[GGA-PBEsol] YLuAl2O6 (space group P-3m1), (0001) in-plane biaxial strain of -3.6%: average volume per atom = 11.0 Å³ per atom
[GGA-PBEsol] BaCr2Sb2S (space group P4/mmm): density = 6.118 g cm⁻³, mean nearest-neighbour distance = 2.652 Å, length of lattice vector a = 4.667 Å, c-axis length = 6.442 Å, average distance from the Cr site to its 2 nearest neighbors = 2.333 Å
[GGA-PBEsol] LaTaO4 (space group P-4m2): average electron effective mass = 0.81 mₑ
[r²SCAN] InGa3Al2As6 (space group P3m1), (11-20) in-plane biaxial strain of -1%: average volume per atom = 23.4 Å³ per atom
[PET-MAD-S 1.6 (machine-learned potential)] orthorhombic ZnSiN2, uniaxially strained by -3% along [001]: strain energy Es = 11.35 meV atom⁻¹, stress along the uniaxial loading direction (positive for tension) = -11.63 GPa
[PET-OMAD-S (machine-learned potential)] Hf5ZrN6 (space group C2/m), (001) in-plane biaxial strain of -1%: average volume per atom = 11.3 Å³ per atom
[r²SCAN] rutile SnO2 (space group P42/mnm): average volume per atom = 12.1 Å³ per atom [measured: volume = 11.91 Å³/atom (diffraction)]
[PBE+D3] Zn3Pb5O8 (space group P4mm): computed VBM–CBM gap = 0.44 eV
[r²SCAN] C15 LaPt2 (space group Fd-3m): density of states N(E) averaged over approximately EF ± 0.2 eV = 0.380 states/eV per atom, G_Hill = 61.08 GPa, modulus of elasticity (Hill average) = 161.7 GPa, c11 = 216.8 GPa, c12 = 120.8 GPa, c44 = 71.75 GPa
[GGA-PBEsol] FeCo2 (space group P-3m1): average volume per atom = 10.6 Å³ per atom
[r²SCAN] 4H-ZnS: orientationally averaged effective hole mass (harmonic average) = 0.441 mₑ [measured: ZnS (phase not stated): hole mass = 0.58 m_e]
[GGA-PBE] MnPtNi6 (space group Fm-3m): density of states N(E) averaged over approximately EF ± 0.2 eV = 1.175 states/eV per atom, maximum atom-resolved spin moment = 3.382 μB
[MACE-MPA-0 (machine-learned potential)] ScLuIn2O6 (space group P-3m1): bulk elastic modulus = 154 GPa
[GGA-PBE] Cu2TlSe2 (space group I4/mmm): density of states N(E) averaged over approximately EF ± 0.2 eV = 0.487 states/eV per atom
[GGA-PBE] cubic LaAlO3 (space group Pm-3m), +0.5% biaxial strain in the (001) plane: average electron effective mass = 0.56 mₑ
[LDA] Mo3WS8 (space group Imm2) (remark: without LO-TO splitting): top zone-centre optical mode = 473 cm-1